formula	symmetry	case	theory	remark	atomic volume [Å³/atom]	experiment
Mg6ZnO7	R-3m	-	PBEsol	-	9	-
trigonal ZrNb$_{2}$C$_{3}$	P-3m1	-	PET-MAD-S 1.6 (machine-learned potential)	-	12	-
In3Ag5	Pm	-	SevenNet-0 (machine-learned potential)	-	20	-
Ag2AuSn	P3m1	-	PBEsol	-	19	-
orthorhombic Sn$_{2}$Cd$_{3}$Pt$_{3}$	Pmm2	-	PBE	-	20	-
Hg3Zn5S8	P3m1	-	PBE	-	23	-
trigonal ZnCdSe$_{2}$	P3m1	-	PET-OMAD-S+D3(BJ) (machine-learned potential)	-	24	-
rhombohedral AlYO$_{3}$	R-3c	+1% biaxial strain in the (0001) plane	PET-MAD-S 1.6 (machine-learned potential)	-	10	unstrained AlYO3 (P63/mmc): volume = 12.34 Å³/atom (diffraction)
K2NiF4-type Ca$_{2}$SiO$_{4}$	-	-	MACE-MPA-0 (machine-learned potential)	-	11	Ca2SiO4 (P21/c): volume = 12.32 Å³/atom (diffraction)
tetragonal Al$_{2}$YLaO$_{6}$	I-42m	at 1.5 GPa	MACE-MPA-0 (machine-learned potential)	-	11	-
hexagonal TiBaO$_{3}$	P6$_{3}$/mmc	+1% uniaxial strain along [1-100]	PBE	-	14	unstrained TiBaO3 (P63/mmc): volume = 13.21 Å³/atom (296 K, diffraction)
tetragonal Bi$_{2}$O$_{2}$Se	I4/mmm	-	r²SCAN+D4	-	18	volume = 18.49 Å³/atom (diffraction)
orthorhombic Ti$_{2}$ZrBa$_{3}$O$_{9}$	Pmm2	+1% uniaxial strain along [001]	rigid-ion Morse (force field)	doubtful	14	-
anatase-type ZrO2	I41/amd	-1.5% biaxial strain in the (001) plane	rigid-ion Morse (force field)	-	14	unstrained ZrO2 (P21/c): volume = 11.74 Å³/atom (diffraction)
inverse spinel SnMg$_{2}$O$_{4}$	Imma	-	MACE-MPA-0 (machine-learned potential)	-	12	-
monoclinic MnNaF$_{4}$	P2$_{1}$/c	+3% biaxial strain in the (001) plane	PET-OMat-S (machine-learned potential)	-	14	unstrained MnNaF4 (P21/c): volume = 12.78 Å³/atom (diffraction)
hexagonal CdSe	-	+0.8% biaxial strain in the (0001) plane	PET-MAD-S 1.6 (machine-learned potential)	-	29	unstrained CdSe (P63mc): volume = 28.05 Å³/atom (diffraction)
monoclinic Al$_{2}$GaInAsSb$_{3}$	Pm	-1% uniaxial strain along [010]	MACE-MPA-0 (machine-learned potential)	-	29	-
tetragonal FeSrCO$_{2}$	P4/mmm	-4.5% uniaxial strain along [001]	PBEsol	-	11	-
stannite SnCdCu$_{2}$S$_{4}$	I-42m	-1.2% biaxial strain in the (001) plane	r2SCAN	-	21	-
orthorhombic Hf$_{2}$SnBaO$_{6}$	Pmm2	-	PBEsol	-	14	-
tetragonal Cu$_{2}$MnZr	P4mm	-	PET-OMat-S (machine-learned potential)	-	15	-
Ge6Sn2Se7Te	Pm	-	PBEsol	-	24	-
hexagonal ZrGeC$_{2}$	P6$_{3}$mc	at 6 GPa	PET-OMAD-S (machine-learned potential)	-	14	-